Crystal  Space group  Method  Theoretical smallest direct gap [eV]  experiment
1T-HfSe₂  P-3m1, trigonal  B3LYP  2.747  smallest direct gap 2.02 eV (1T, reflectivity)